cubic perovskite SrCoO3, +1% isotropic strain within the (111) plane; PBEsol; net magnetic moment μ: 0.50 μB per atom [measured: unstrained SrCoO3 (cubic perovskite, Pm-3m): saturation moment per atom = 0.5 μB]